Simulation summary

| crystal | symmetry | system | functional | remark | theoretical band gap [eV] | observed |
|---|---|---|---|---|---|---|
| Sr₂YTaF₁₂ | C222 | - | PBE0@PBE | - | 7.94 | - |
| Mg₄TeO₇ | F4̄3m | - | PBE0@PBE | - | 3.16 | - |
| cobalt(II) oxide | I4̄m2 | +2.4% [110]/[001] shear strain | PBEsol+U | - | 0.52 | - |
| Sn₃GeSe₄ | Pm | - | LDA+SOC | - | 0.45 | - |
| NbRuCo₃Cu₃ | P4̄m2 | - | PBE | - | 0.00 | - |
| SnGe₇Si₄ | P3m1 | - | LDA | - | 0.00 | - |
| Zr₂Ti₂NbN₅ | C2/m | biaxial ε∥ = -3%, (001) plane | SCAN | - | 0.00 | - |
| WGeSi | Cmcm | biaxial ε∥ = +2%, (010) plane | LAK | - | 0.00 | - |
| Ge₂MoCrTe₆ | - | nanosheet, strained +1% along both in-plane axes | LDA | doubtful: the gap is so narrow that the bands may be crossed or inverted | 0.09 | - |
| InGaAl4N6 | P3m1 | +0.8% biaxial strain in the (11-20) plane | PBEsol | - | 1.31 | - |
| ZrSnSe₄ | P3̄m1 | - | GW (G0W0 from PBE) | - | 0.68 | - |
| indium monotelluride | P6₃/mmc | uniaxial strain ∥ [112̄0]: +1.5% | PBE0 | - | 1.30 | InTe (P63/mmc): band gap 2.1 eV (film, 1 layer, scanning tunnelling spectroscopy) |